DFT results

orthorhombic Al4TaTi in Amm2
functional: GGA-PBE
remark: doubtful: it includes the strain energy of another functional's geometry
E_form: -0.3 eV atom⁻¹

trigonal Ge2Sc2Se5 in P-3m1, ultrathin sheet, 1 layer
functional: LDA
remark: doubtful: it includes the strain energy of another functional's geometry
E_form: -1.1 eV atom⁻¹

tetragonal W5Ge2Si8 in I4mm
functional: PET-MAD-S 1.6 (machine-learned potential)
E_form: -0.2 eV atom⁻¹

M'-TaYO4
functional: WC
remark: doubtful: it includes the strain energy of another functional's geometry
E_form: -3.3 eV atom⁻¹
experimental value: formation enthalpy -2067 kJ/mol (M' monoclinic, powder, 298 K, oxide melt solution calorimetry with literature oxide enthalpies)

monoclinic AlAg3Cu2 in P2/m
functional: r²SCAN
remark: doubtful: it includes the strain energy of another functional's geometry
E_form: 0.0 eV atom⁻¹

trigonal HgCd2S2Te in P3m1
functional: GGA-PBEsol
E_form: -0.4 eV atom⁻¹

monoclinic HfSSe in C2/m, ultrathin sheet, 1 layer
functional: LDA
remark: doubtful: it includes the strain energy of another functional's geometry
E_form: -1.5 eV atom⁻¹

cubic BN in F-43m
functional: r²SCAN
remark: doubtful: it includes the strain energy of another functional's geometry
E_form: -1.4 eV atom⁻¹
experimental value: formation enthalpy -266.1 kJ/mol (cubic (c-BN), 298 K)

epsilon-Ti2N in P42/mnm
functional: GGA-PBE
E_form: -1.3 eV atom⁻¹
experimental value: formation enthalpy -397.4 kJ/mol (handbook value quoted as experimental)

orthorhombic PdSeTe in Pca2_1
functional: GGA-PBE
remark: doubtful: it includes the strain energy of another functional's geometry
E_form: -0.2 eV atom⁻¹

Sb2Te3 in Immm
functional: PET-OMat-S (machine-learned potential)
E_form: 0.0 eV atom⁻¹
experimental value: Sb2Te3 (R-3m): formation enthalpy -59.05 kJ/mol (powder, 298 K, EMF with glycerol electrolyte)

Ta6Ni16Si7 in Fm-3m
functional: PET-OMat-S (machine-learned potential)
E_form: -0.6 eV atom⁻¹